According to PBEsol, MgS$_3$ [P-42$_1$m] (remark: without LO-TO splitting) has a highest zone-center phonon frequency of 444 cm-1.
According to PBEsol, NbVO$_5$ [Cm] (ε$_{biax}$ = -1.6% in the (001) plane) (remark: without LO-TO splitting) has a highest zone-center phonon frequency of 989 cm-1.
At the PBE level, KAgGeF$_6$ [F-43m] shows a mean electron effective mass of 0.51 m_e.
At the PBEsol level, wurtzite mercury selenide [P6$_3$mc] (remark: doubtful) shows an elastic constant C44 of 11.26 GPa, a Poisson's ratio (Hill average) of 0.383, a longitudinal speed of sound in a polycrystal of 2.925 km/s, a transverse speed of sound in a polycrystal of 1.273 km/s and an elastic Debye temperature of 139.2 K. In experiments on HgSe (F-43m), the Poisson's ratio is 0.361 (isotropic average of measured elastic constants). In experiments on HgSe (zinc blende, F-43m), the Debye temperature is 152 K (from elastic constants).
According to PBEsol, Ta$_3$AlC$_2$ [P6$_3$/mmc] (ε$_{biax}$ = +0.75% in the (10-10) plane) has a lattice constant c of 19.29 Å, a density of 12.44 g/cm³, a mean distance to the nearest neighbour of 2.295 Å, a shortest distance from Al to its first shell of neighbours of 2.865 Å, a longest distance from Al to its first shell of neighbours of 3.099 Å and a strain normal to the (10-10) plane of -0.398 %. Experiment gives unstrained Ta3AlC2 (MAX phase, P63/mmc) a = 3.09, c = 19.15 Å. Experiment gives unstrained Ta3AlC2 (P63/mmc) a density of 12.2 g/cm³ (theoretical density from lattice parameters).
At the GW (G0W0 from PBE) level, aluminum thiophosphate [I222] (ε$_{biax}$ = +2.4% in the (001) plane) shows a calculated smallest direct gap of 4.426 eV.
At the PBE+D3(BJ) level, CuP$_2$SbSe$_6$ [P-31c] (ε$_{biax}$ = -0.8% in the (11-20) plane) shows a mean electron effective mass of 0.13 m_e.
According to PBEsol, La$_3$YFe$_4$O$_{12}$ [Im-3m] (with the lattice vectors of La$_3$YAl$_4$O$_{12}$) has a density of states within about 0.4 eV of the Fermi level of 0.487 states/eV per atom, a spin polarisation near the Fermi level of -67.20 % and a largest spin moment on one atom of 2.233 μB.
According to r²SCAN+D3(BJ), cubic barium fluoride [Fm-3m] has a volume of 20 Å³/atom. Experimentally, it has a volume of 19.86 Å³/atom (diffraction).
At the PBEsol level, LiPbBi [F-43m] shows a density of states within about 0.2 eV of the Fermi level of 0.238 states/eV per atom, a mean Fermi velocity of 4.726 10⁵ m/s, an elastic constant C11 of 35.82 GPa, an elastic constant C12 of 30.91 GPa and an elastic constant C44 of -4.22 GPa.
At the LDA level, yttrium niobate [P-4m2] (under an applied pressure of 4 GPa) (remark: doubtful) shows a mean electron effective mass of 0.54 m_e.
At the SevenNet-0 (machine-learned potential) level, Mn$_6$AlGaC$_2$ [P4/mmm] shows an elastic constant C44 of 21.00 GPa.
At the HSE06@PBE level, zinc-blende SnC [F-43m] shows a calculated smallest direct gap of 1.538 eV.
According to SevenNet-l3i5 (machine-learned potential), PbSb2O6 [R3] has a shear modulus (Hill average) of 17.84 GPa, a Young's modulus (Hill average) of 45.84 GPa, an elastic constant C11 of 78.64 GPa, an elastic constant C12 of 45.68 GPa, an elastic constant C13 of 19.83 GPa and an elastic constant C33 of 34.67 GPa.
At the PBE level, FeCoPtNi [Pmmm] shows a net magnetic moment of 1.4 μB/atom. Measurements on FeCoPtNi (alloy, Fm-3m) find a saturation moment per atom of 1.452 μB (50 K, isothermal magnetization).
According to PBEsol, Cs$_3$Rb$_2$Br$_2$I$_3$ [I4/mmm] has a mean electron effective mass of 0.35 m_e.
According to EAM (force field), ZrPd$_5$ [F-43m] has a shear modulus (Hill average) of 46.81 GPa, a Young's modulus (Hill average) of 129.5 GPa, an elastic constant C11 of 231.3 GPa, an elastic constant C12 of 161.4 GPa, an elastic constant C44 of 56.91 GPa and a Poisson's ratio (Hill average) of 0.383.
At the MACE-MPA-0 (machine-learned potential) level, Sr2AlNbO6 [P4/mmm] shows a volume of 13 Å³/atom.
At the PBEsol level, TlI-type silver chloride [Cmcm] shows a volume of 19 Å³/atom. Experiment gives AgCl (Fm-3m) a volume of 21.33 Å³/atom (diffraction).
At the PET-MAD-S 1.6 (machine-learned potential) level, cesium lead bromide [Amm2] shows a volume of 41 Å³/atom. In the lab, CsPbBr3 (Pnma) shows a volume of 39.66 Å³/atom (293 K, diffraction).
At the PET-OMat-S (machine-learned potential) level, IrO2 [P42/mnm] (-3% uniaxial strain along [110], other dimensions held) shows a lowest optical phonon at the zone centre (negative if imaginary) of 165.7 cm⁻¹.
At the PET-OMat-S (machine-learned potential) level, Al$_3$NbC$_4$ [Cmmm] (remark: without LO-TO splitting) shows a highest zone-center phonon frequency of 747 cm-1.
According to PBEsol, Ni$_3$Ag$_3$Sn$_2$ [Pm] (+0.8% [100] uniaxial strain) has a density of states within about 0.2 eV of the Fermi level of 0.476 states/eV per atom, an energy relative to the unstrained cell of 0.187 meV/atom and a uniaxial stress, positive in tension of 0.607 GPa.
At the r2SCAN level, La$_3$Pt$_3$As$_4$ [I-43d] shows a density of states within about 0.4 eV of the Fermi level of 0.768 states/eV per atom.
According to PBEsol, stannite-type silver zinc tin sulfide (under +5.4% shear between [110] and [001]) (remark: without LO-TO splitting) has a highest zone-center phonon frequency of 334 cm-1.
At the PBE+U level, Sr$_3$CrMnO$_7$ [Aea2] shows a largest spin moment on one atom of 3.020 μB.
At the PET-OMat-S (machine-learned potential) level, Pd$_2$Ni$_2$GeSi$_3$ [Pm] shows a shear modulus (Hill average) of 51.80 GPa, a Young's modulus (Hill average) of 138.6 GPa, a Poisson's ratio (Hill average) of 0.338, a longitudinal speed of sound in a polycrystal of 5.420 km/s, a transverse speed of sound in a polycrystal of 2.682 km/s and an elastic Debye temperature of 371.5 K.
According to PBEsol, IrAl$_3$ [P-6m2] has a density of 7.478 g/cm³, a mean distance to the nearest neighbour of 2.620 Å, a lattice constant a of 2.889 Å, a lattice constant c of 8.391 Å and a mean distance from the Ir site to its 6 nearest neighbours of 2.559 Å.
At the rigid-ion Morse (force field) level, ZrTi$_3$O$_8$ [P-4m2] shows a volume of 12 Å³/atom.
At the MACE-MPA-0 (machine-learned potential) level, HfZrSi$_2$O$_8$ [I-4] shows a volume of 10 Å³/atom.
According to PBEsol, Rb$_2$VPAs [Immm] (under an applied pressure of 1.5 GPa) has a density of states at the Fermi level of 0.411 states/eV per atom, a spin polarisation near the Fermi level of 28.08 % and a largest spin moment on one atom of 1.742 μB.
At the PBE+D3(BJ) level, Mo$_2$Se$_3$Te [P3m1] shows a volume of 21 Å³/atom.